DFT-LDA predicts that NaCuHfN₂ in P4̄m2, #115 has a hole effective mass m_h* harmonically averaged over directions of 1.403 m0.
GGA-PBE gives NbNi₃P₂ in Pm, #6 a magnetic moment of 0.00 μB/atom.
GLLB-SC predicts that zinc blende aluminium phosphide in F4̄3m, #216 (-1.6% biaxial strain parallel to (111)) has a hole effective mass m_h* harmonically averaged over directions of 0.397 m0.
GGA-PBEsol predicts that Co₃Fe in P4/mmm, #123 (remark: not the ground state) has a calculated E_gap of 0.00 eV.
DFT-LDA predicts that β-FeB in Pnma (-0.8% biaxial strain in the (001) plane) has a calculated E_gap of 0.00 eV. As measured, unstrained FeB (Pnma) has a band gap of 0 eV (a metal, no gap).
GGA-PBE gives Bi₂RuAlO₆ in I4/m, #87 a magnetic moment of 0.11 μB/atom.
GGA-PBE gives Mg₂TiGeO₆ in R3, #146 (-0.8% biaxial strain parallel to (0001)) a hole effective mass m_h* harmonically averaged over directions of 1.532 m0, an energy relative to the unstrained structure of 1.827 meV per atom and a mean in-plane stress σ_∥ (positive = tensile) of -3.253 GPa.
AM05 gives ε-triiron nitride an electronic density of states near the Fermi level (within about 0.2 eV) of 0.805 states/eV per atom, a spin polarization near the Fermi level of -48.82 % and a largest single-site spin moment (m_max) of 2.081 Bohr magnetons. Experimentally, it has an ordered moment of 2.2 μB (powder, for Fe, 4.2 K, time-of-flight neutron diffraction).
GGA-PBEsol predicts that Na₆S₅O in P31m, #157 (+1.2% biaxial strain parallel to (0001)) has a strain perpendicular to the (0001) plane of -0.286 %.
r²SCAN gives palladium ditelluride in P3̄m1, #164 (under 4 GPa) a calculated E_gap of 0.00 eV. In experiments on PdTe2 (C6, P-3m1) at ambient pressure, the band gap is 0 eV (a metal, no gap).
GGA-PBE gives a two-dimensional structure of AsSbSTe₂ (biaxial in-plane strain ε = +1.6%) (remark: doubtful) an ionization potential (IP) of 5.95 eV.
r²SCAN predicts that potassium hexabromostannate(IV) in P2₁/c, #14 (remark: doubtful) has a hole effective mass m_h* harmonically averaged over directions of 4.039 m0.